Computed values

| Crystal | Symmetry | System | Functional | Average volume per atom [Å3/atom] | measured |
|---|---|---|---|---|---|
| ordered Hf0.5Zr0.5S1.5Se0.5 | Cm | - | HSE06+D3(BJ) | 22.0 | - |
| LaRu2SiAs | I4mm | pressurized to 4 GPa | PET-MAD-S 1.6 (machine-learned potential) | 17.5 | - |
| Sc2GaN3 | P-3m1 | -0.5% biaxial strain parallel to (0001) | PBEsol | 10.5 | - |
| CaTaIr2Al | I-4m2 | - | r2SCAN+D3(BJ) | 19.0 | - |
| manganese disilicide | Fm-3m | - | MACE-MPA-0 (machine-learned potential) | 14.1 | - |
| BaCaMg | Imma | - | PBEsol | 40.2 | - |
| CsLiHgSe2 | I-4m2 | - | PBEsol | 27.6 | - |
| RuPtO4 | Cmmm | pressurized to 2 GPa | WC | 10.5 | - |
| HfZr4 | Immm | - | PBEsol | 22.0 | - |
| SiC | Cmmm | at 6 GPa | GFN1-xTB (tight binding) | 14.6 | SiC (24-layer polytype, R3m) at ambient pressure: volume 10.37 Å³/atom (diffraction) |
| Al5PN2Sb2 | Imm2 | - | r2SCAN | 18.2 | - |
| MgAl | Cmcm | - | r2SCAN | 19.2 | - |
| half-Heusler ZrIrSb | - | - | r2SCAN | 21.1 | - |
| CsScTe2 | R3m | - | vdW-DF3-opt1 | 34.7 | - |
| Si3C | P3m1 | pressurized to 15 GPa | PBEsol | 12.7 | - |
| Ca3Al4Ga2 | P-62m | - | MACE-MPA-0 (machine-learned potential) | 21.7 | - |
| ZnAlSbTe | R3m | uniaxial [1-100] strain of -1% | PBEsol | 28.4 | - |
| Ir2MgAl | P4/mmm | - | PET-OMat-S (machine-learned potential) | 14.4 | - |
| Ca2MgSi3 | R-3m | - | BLYP | 21.3 | - |
| Rb3HCl2 | P-3m1 | - | PET-MAD-S 1.6+D3(BJ) (machine-learned potential) | 32.4 | - |
| LaYIn2S6 | Pmn2_1 | - | mBEEF | 23.1 | - |
| Sc9HfZr2 | Immm | - | HSE06 | 24.4 | - |
| Zn2Si | Fm-3m | - | BEEF-vdW | 17.5 | - |
| Zr4TaAl | Amm2 | - | PBEsol | 20.2 | - |